{"formula": "Pt3Fe", "sg": "P4/mmm, #123", "case": "uniaxial [001] strain of +0.8%", "experiment": "unstrained Pt3Fe (Pm-3m): volume = 14.42 Å³/atom (diffraction)", "xc": "MEAM (force field)", "volume [Å³/atom]": 14.2}
{"formula": "AlB3As4", "sg": "P-6m2", "xc": "LDA", "volume [Å³/atom]": 20.2}
{"formula": "Ge2SnSiO8", "sg": "P1", "case": "-2.25% biaxial strain in the (001) plane", "xc": "PBEsol", "volume [Å³/atom]": 16.5}
{"formula": "B2NSb", "sg": "C2/m, #12", "xc": "LDA", "remark": "doubtful: the cells may differ in a second way, such as a distortion that only some of them made, so their differences needn't come from the stated change", "computed band gap [eV]": 0.00}
{"formula": "Pb2SSe", "sg": "Fd-3m, #227", "xc": "GLLB-SC", "mean electron effective mass [m_e]": 0.18}
{"formula": "CrW3Ta2C6", "sg": "Cm, #8", "xc": "PBEsol", "density [g/cm³]": 13.91, "mean distance to the nearest neighbour [Å]": 2.161, "lattice constant a [Å]": 5.831, "lattice constant b [Å]": 5.622, "lattice constant c [Å]": 7.696, "β of the conventional cell [°]": 100.9}
{"formula": "Ge3Si", "sg": "C2/m, #12", "case": "(100) in-plane biaxial strain of +0.8%", "xc": "Tersoff (force field)", "energy relative to the unstrained cell [meV/atom]": 1.652, "mean in-plane stress, positive in tension [GPa]": 1.495}
{"formula": "delafossite AgInO2", "sg": "R-3m", "case": "+1% biaxial strain in the (0001) plane", "xc": "PBE+D3(BJ)", "energy relative to the unstrained cell [meV/atom]": 1.659, "mean in-plane stress, positive in tension [GPa]": 1.829}
{"formula": "Nb2Ta2TiN5", "sg": "R3m, #160", "xc": "PBE", "volume [Å³/atom]": 10.6}
{"formula": "HgCd2F6", "sg": "C2/m, #12", "xc": "HSE06", "remark": "doubtful: it includes the strain energy of another functional's geometry", "energy relative to the Immm order [meV/atom]": 0.013}
{"formula": "β-sodium disulfide", "case": "uniaxial [0001] strain of -1%", "xc": "PBE", "remark": "doubtful", "static dielectric constant": 8.1}
{"formula": "GaB5N3As3", "sg": "P3m1, #156", "case": "under 4.5 GPa pressure", "xc": "GFN1-xTB (tight binding)", "density of states within about 0.4 eV of the Fermi level [states/eV per atom]": 0.081}
{"formula": "Cd4Zn2SeTe5", "sg": "Pmm2, #25", "xc": "r2SCAN", "hole mass (harmonic mean over directions) [m_e]": 0.218}
{"formula": "Ba2CoB6O12", "sg": "R-3", "xc": "PBE+U", "largest spin moment on one atom [μB]": 2.770}
{"formula": "tetragonal tungsten disilicide", "sg": "I4/mmm, #139", "case": "[001] axis strained by -3.6%, remaining dimensions unchanged", "xc": "r2SCAN+SOC", "density of states within about 0.2 eV of the Fermi level [states/eV per atom]": 0.068}
{"formula": "HgPbS2", "sg": "P3m1, #156", "xc": "HSE06", "computed smallest direct gap [eV]": 1.667}